First-principles data

revPBE+D3(BJ) predicts that Ge2N2O (Cmc21) (-3% biaxial strain in the (010) plane, other dimensions held) has a CBM effective mass of 0.34 mₑ. DFT (PBE) predicts that Zn8SSe4Te3 (P3m1) has a density of 5.133 g/cm^3, an average distance from each atom to its closest neighbor of 2.506 angstrom, a lattice parameter a of 4.148 angstrom, a unit cell dimension c of 27.22 angstrom and a mean bond length between the Zn site and its 4 nearest neighbours of 2.546 angstrom. DFT (PBEsol) predicts that CaVAsO₆ (Cm) (under biaxial strain of +1% in the (001) plane) has an atomic volume of 14.7 Å^3/atom. DFT (PBEsol) gives calcium metavanadate (C2/m) (ε = +1% along [001], all other strain components zero) an average distance from each atom to its closest neighbor of 1.777 angstrom, a shortest center-to-vertex distance in the O coordination polyhedron of 1.624 angstrom and a largest O–ligand distance in the first coordination shell of 1.997 angstrom. r2SCAN meta-GGA gives HfTi2VO8 (Pm) (+0.8% uniaxial strain along [100]) a largest O–ligand distance in the first coordination shell of 2.111 angstrom and a ⟨ε⊥⟩ of -0.279 %. GFN1-xTB (tight binding) gives GaAl₅PAs₅ (P3m1) (under biaxial strain of -2.25% in the (0001) plane) an elastic strain energy of 8.651 meV/atom and a half-trace of the in-plane stress tensor (compression negative) of -3.401 GPa. DFT (PBE) gives SrCoCO2 (P4/mmm) a magnetic moment of 0.15 μB per atom. DFT (PBEsol) gives In5Sb4Bi (R3m) (+2.25% uniaxial strain along [0001]) an elastic strain energy of 3.431 meV/atom and a uniaxial normal stress (compression negative) of 1.401 GPa. DFT (PBE) gives SiO2 (Fd-3m) (-1.2% uniaxial strain along [001]) a density of 1.923 g/cm^3, an average distance from each atom to its closest neighbor of 1.615 angstrom, a shortest center-to-vertex distance in the O coordination polyhedron of 1.615 angstrom, a largest O–ligand distance in the first coordination shell of 1.615 angstrom and a ⟨ε⊥⟩ of 0.488 %. In the lab, unstrained SiO2 (high-temperature cristobalite (cubic), Fd-3m) shows a density of 2.22 g/cm³ (high-temperature form). r2SCAN meta-GGA predicts that PbTiO2Se (P4/mmm) has an atomic volume of 16.5 Å^3/atom. MACE-MPA-0 (machine-learned potential) gives RuRh₂CoAl₄ (P4mm) (under biaxial strain of -0.75% in the (001) plane) an atomic volume of 13.0 Å^3/atom. DFT (PBEsol) predicts that bismuth fluoride (Pm3̄m) has an atomic volume of 23.0 Å^3/atom. Experimentally, BiF3 (Fm-3m) has a volume of 12.09 Å³/atom (295 K, diffraction). DFT (PBE) predicts that Ti3Sn (Pm-3m) (+1.5% uniaxial strain along [001], other dimensions held) (remark: without LO-TO splitting) has a highest Γ-point phonon frequency of 236 cm-1. MEAM (force field) gives L12 TiPt₃ (Pm3̄m) (remark: without LO-TO splitting) a highest Γ-point phonon frequency of 304 cm-1. PET-MAD-S 1.6 (machine-learned potential) predicts that YBa2Cu3O7 (Pmmm) (+1% biaxial strain in the (001) plane) has an atomic volume of 13.4 Å^3/atom. Experiment gives unstrained YBa2Cu3O7 (Pmmm) a volume of 13.24 Å³/atom (diffraction). AM05 gives wurtzite indium(III) antimonide (P6₃mc) a K0 of 41 GPa. When InSb (zincblende, F-43m) is measured, the bulk modulus is 47 GPa. DFT (PBE) gives Al₂AsSb (R3m) a modulus of rigidity (Hill average) of 33.16 GPa, an isotropic Young's modulus in the Voigt–Reuss–Hill (VRH) scheme of 83.10 GPa, an elastic stiffness coefficient c11 of 104.7 GPa, an elastic stiffness coefficient c12 of 33.13 GPa and an elastic stiffness coefficient c13 of 28.44 GPa. PW91 predicts that Y₂Ni₂O₃S₃ (P4̄m2) has a theoretical band gap of 0.00 eV. DFT (PBE) predicts that ZrTaSi₄ (Pmma) has an atomic volume of 16.0 Å^3/atom. SevenNet-0 (machine-learned potential) predicts that PtNi₂Si₆ (P3̄m1) has a modulus of rigidity (Hill average) of 13.84 GPa, an isotropic Young's modulus in the Voigt–Reuss–Hill (VRH) scheme of 40.32 GPa, an elastic stiffness coefficient c11 of 169.1 GPa, an elastic stiffness coefficient c12 of 146.7 GPa, an elastic stiffness coefficient c13 of 149.4 GPa and an elastic stiffness coefficient c33 of 192.0 GPa. DFT (PBEsol) gives YbSi (Cmcm) (under biaxial strain of +2% in the (100) plane) a theoretical band gap of 0.00 eV. r2SCAN meta-GGA gives Hf₄CN₃ (Cmmm) (under biaxial strain of +2% in the (100) plane) a lattice parameter a of 6.360 angstrom, a lattice parameter b of 9.267 angstrom, a unit cell dimension c of 3.274 angstrom, a density of 13.22 g/cm^3, an average distance from each atom to its closest neighbor of 2.278 angstrom and a shortest center-to-vertex distance in the Hf coordination polyhedron of 2.268 angstrom. r2SCAN meta-GGA predicts that Pb₂TiZrO₆ (P4/mmm) has an atomic volume of 13.4 Å^3/atom. PET-MAD-S 1.6+D3(BJ) (machine-learned potential) predicts that beta-magnesium dichloride (P3̄m1) has an atomic volume of 22.0 Å^3/atom. In experiments on it, the volume is 22.68 Å³/atom (diffraction). DFT-LDA predicts that ScAl₂GaO₆ (R3) has a theoretical band gap of 4.36 eV. PET-OMAD-S (machine-learned potential) gives In₅GaN₆ (P31m) ([11̄00] axis strained uniaxially by +1%) an atomic volume of 14.8 Å^3/atom. WC predicts that Zr3TiN2 (Imma) (Ima2 order) (remark: doubtful: it includes the strain energy of another functional's geometry) has a relative energy vs. Amm2 ordering of 6.727 meV/atom. PET-OMat-S (machine-learned potential) predicts that WGeSi (I4mm) has a K0 of 189 GPa. r2SCAN meta-GGA predicts that CoNi₃GeSi₃ (Pm) (under biaxial strain of +1% in the (010) plane) has a lattice parameter a of 5.210 angstrom, a lattice parameter b of 3.240 angstrom, a unit cell dimension c of 5.775 angstrom, a density of 6.675 g/cm^3, an average distance from each atom to its closest neighbor of 2.274 angstrom and a shortest center-to-vertex distance in the Ge coordination polyhedron of 2.337 angstrom. PET-MAD-S 1.6 (machine-learned potential) gives Sn5S2Te3 (I4/mmm) an E_form of -0.29 eV/atom. DFT (PBE) gives MgAg₂In (Fm3̄m) (with the lattice vectors of MgAg₂Cd) a density of electronic states g(E) within roughly 0.2 eV on either side of the Fermi level of 0.205 states/eV per atom and a Fermi velocity averaged over the Fermi surface of 14.13 10⁵ m/s. DFT (PBE) predicts that ScGaO₃ (R3c) (at p = 2.5 GPa) has an atomic volume of 10.8 Å^3/atom.